Experiment gives unstrained Ta2O5 (Pmmm) a volume of 12.73 Å³/atom (diffraction). We ran RPBE on tantala (Cmmm) (-1% biaxial strain in the (100) plane) and found that its volume is 14.1 Å³/atom. When Ag2ClBr (P4/nmm) is calculated with PET-MAD-S 1.6 (machine-learned potential), the volume is 22.9 Å³/atom. When ZrCoH$_2$ (Cmmm) is calculated with PET-OMat-S (machine-learned potential), the volume is 8.8 Å³/atom. We ran LDA on Hf$_3$CN$_2$ (C2/m) (C2/m order with 44% unlike pairs) and found that its volume is 11.5 Å³/atom. We ran MACE-MPA-0 (machine-learned potential) on MnFePtNi (P4mm) (-1.5% biaxial strain in the (100) plane) and found that its volume is 13.1 Å³/atom. We ran RPBE on ZrMoN$_2$ (P-6m2) and found that its volume is 11.2 Å³/atom. We ran PBE+D3(BJ) on AgBiPCl (Pmn2$_1$) (-0.75% uniaxial strain along [100]) and found that its volume is 23.1 Å³/atom. When ordered In$_{0.5}$Ga$_{0.5}$N (P3m1) (P3m1 order with 12% unlike pairs) is calculated with GFN1-xTB (tight binding), the volume is 14.9 Å³/atom.